First-principles data

Calculations on Cd2Zn2S3Se (P3m1, No. 156) with Stillinger-Weber (force field) yield a bulk modulus of 71 GPa.
With GGA-PBEsol, we obtain for Rh2O3(II)-type In2O3 (remark: doubtful) a hole mass (harmonic mean over directions) of 2.067 m_e.
With GGA-PBE, we obtain for Li2NbOsO6 (lithium niobium osmium oxide) (R3, No. 146) (under biaxial strain of -1.6% in the (0001) plane) a volume of 10.4 Å³ per atom.
Measurements on Te (P3121) find a volume of 33.99 Å³/atom (diffraction). Calculations on trigonal Te with r2SCAN meta-GGA (remark: doubtful: it relaxed to a cell whose proportions differ from the given one's by over 8%) yield a volume of 36.1 Å³ per atom.
With GGA-PBE, we obtain for Sb7GaP4As4 (Pmm2, No. 25) (in the In7GaP4As4 lattice) a theoretical band gap of 0.00 eV.
Calculations on W2MoSi6 (tungsten molybdenum silicide) (C222, No. 21) with r2SCAN meta-GGA yield a volume of 13.4 Å³ per atom.
Calculations on SnSiGe2 (P3m1, No. 156) (33% unlike-species pairs, P3m1 ordering) with GGA-PBE yield an energy relative to the P3m1 order with 17% unlike pairs of 0.650 meV/atom.
Calculations on Sc5In2N7 (scandium indium nitride) (C2/m, No. 12) (38% unlike-species pairs, C2/m ordering) with r2SCAN meta-GGA (remark: without LO-TO splitting) yield a highest zone-center phonon of 634 cm⁻¹.
With MS2, we obtain for ZrHfCN (R3m, No. 160) (remark: doubtful: it includes the strain energy of another functional's geometry) a formation energy of -1.47 eV per atom.
With GGA-PBEsol, we obtain for ZrTiSiGe (Pmm2, No. 25) a volume of 16.7 Å³ per atom.
With SevenNet-0 (machine-learned potential), we obtain for Sr2RuNbO6 (P4/mmm) a formation energy of -2.36 eV per atom.
Calculations on SrPbRu2O6 (strontium lead ruthenium oxide) (I-42m, No. 121) (under biaxial strain of +0.8% in the (100) plane) with GGA-PBE yield a density of states within about 0.2 eV of the Fermi level of 0.481 states/eV per atom, a spin polarisation near the Fermi level of -34.08 %, a largest spin moment on one atom of 1.256 μB, an energy relative to the unstrained cell of 1.060 meV/atom and a mean in-plane stress, positive in tension of 2.002 GPa.
Experiment gives Na3Sb (hexagonal, P63/mmc) a band gap of 1.1 eV (n-type photocathode). Calculations on Na3As-type Na3Sb (under an applied pressure of 0.5 GPa) with GW (G0W0@PBE) yield a theoretical band gap of 0.99 eV.
With HSE06@PBE, we obtain for YIn3O6 (R3) (on the lattice of BiIn3O6) a theoretical band gap of 3.25 eV.
Calculations on AgCu5Sn2 (Pm) (-1% biaxial strain in the (010) plane) with GGA-PBEsol yield a theoretical band gap of 0.00 eV.
With r2SCAN meta-GGA, we obtain for rutile-type MnF2 an electron effective mass of 0.53 electron masses.
With rVV10, we obtain for GeBiSb3S7 (P3m1, No. 156) (under an applied pressure of 1 GPa) a change in volume of -2.325 %.
With PET-OMat-S (machine-learned potential), we obtain for Ta2NbVSi2 (tantalum niobium vanadium silicide) (P3m1, No. 156) a bulk modulus of 159 GPa.
With r2SCAN+rVV10, we obtain for the Ir-Cu-Al compound IrCu2Al (R3m, No. 160) (under an applied pressure of 7.5 GPa) a theoretical band gap of 0.00 eV.
With HSE06 hybrid DFT, we obtain for Na2Li3F5 (sodium lithium fluoride) (I4/mmm, No. 139) (under biaxial strain of +3% in the (001) plane) a theoretical band gap of 8.85 eV.
Calculations on Ta3VN4O4 (Cm) with r2SCAN meta-GGA yield a density of 7.601 g/cm³, a mean distance to the nearest neighbour of 1.893 Å, a lattice constant a of 12.85 Å, a lattice constant b of 3.856 Å, a lattice constant c of 6.591 Å and a β of the conventional cell of 107.2 °.
With vdW-DF-C09, we obtain for Ge2V2Te5 (P-3m1, No. 164) (43% unlike-species pairs, P-3m1 ordering) (remark: doubtful) a density of states within about 0.4 eV of the Fermi level of 0.673 states/eV per atom and a spin polarisation near the Fermi level of 86.59 %.
Calculations on cubic SrTiO3 (Pm-3m, No. 221) (under biaxial strain of +0.8% in the (110) plane) with MS2 yield an energy relative to the unstrained cell of 1.545 meV/atom and a mean in-plane stress, positive in tension of 2.980 GPa.
Calculations on ScGaAl2N4 (scandium gallium aluminum nitride) (P3m1, No. 156) with r2SCAN meta-GGA yield a hole mass (harmonic mean over directions) of 0.693 m_e.